DFT results

| Crystal | Symmetry | Case | Functional | Result | observed |
|---|---|---|---|---|---|
| barium tetragermanate | P321 | +1.6% biaxial strain in (11-20), no Poisson relaxation | DFT-HSE06 | calculated smallest direct gap 5.023 eV | - |
| Zn₃HgSn₃S₇ | R3m | - | DFT-HSE06 | calculated smallest direct gap 1.199 eV | - |
| Ir8Te5S7 | P1 | -2.4% biaxial strain in the (001) plane | DFT-HSE06 | calculated smallest direct gap 0.572 eV; median energy of the optical transitions 3.268 eV | - |
| C14H12N2O4 | P-1 | - | TASK | calculated smallest direct gap 3.511 eV | - |
| Ba2MgSe2F2 | P-4m2 | - | HSE12 | calculated smallest direct gap 3.954 eV | - |
| Au₆CsFrSe₄ | C2/m | - | DFT-PBEsol | calculated smallest direct gap 1.585 eV | - |
| chalcopyrite CuBS₂ | - | - | DFT-HSE06 | calculated smallest direct gap 2.769 eV | band gap 3.61 eV (powder, UV-Vis diffuse reflectance) |
| Cs8SeSTe2 | P2/m | - | DFT-HSE06 | calculated smallest direct gap 2.561 eV | - |